Computed values

compound; functional; remark; highest Γ-point phonon frequency [cm^-1]; experiment
cubic AlSb; MACE-MPA-0 (machine-learned potential); without LO-TO splitting; 275; highest zone-centre phonon 319 cm⁻¹ (infrared reststrahlen reflectivity)